DFT results

When trigonal PdPt2NiSiGe (P3m1) (1 + 1 superlattice) is calculated with PBEsol, the volume is 14.3 Å³ per atom.

When tetragonal Zr2PdPtCu2In2 (P-4m2) (1 + 1 superlattice) is calculated with r2SCAN, the volume is 17.3 Å³ per atom.

When SnGeO4 (I-4m2) (1 + 1 superlattice) is calculated with PBEsol, the volume is 12.2 Å³ per atom.

When MnFe (Pm-3m) is calculated with PBEsol, the volume is 10.7 Å³ per atom.

We ran HSE06 on tetragonal Pt3Mg2In (P4/mmm) and found that its volume is 16.3 Å³ per atom.

We ran PET-OMat-S (machine-learned potential) on L12 Pt3Pb and found that its volume is 17.6 Å³ per atom. Measurements on Pt3Pb (Pm-3m) find a volume of 16.71 Å³/atom (diffraction).

When CaF2 (Fm-3m) is calculated with LDA, the volume is 12.6 Å³ per atom. In experiments on it, the volume is 13.58 Å³/atom (diffraction).

We ran PBEsol on orthorhombic MoCrNi (Imma) and found that its volume is 12.2 Å³ per atom.

We ran HSE06 on monoclinic CsKCAs2 (C2/m) (4 + 4 superlattice) and found that its volume is 37.3 Å³ per atom.

When TiRhCu2Ni2 (Imm2) (1 + 1 superlattice) is calculated with PET-OMat-S (machine-learned potential), the volume is 12.4 Å³ per atom.

When ST12 silicon is calculated with SevenNet-0 (machine-learned potential), the volume is 18.5 Å³ per atom. Measurements on Si (Fd-3m) find a volume of 20.02 Å³/atom (298 K, diffraction).

When tetragonal Ta2W (P4/mmm) is calculated with PBEsol, the volume is 16.9 Å³ per atom.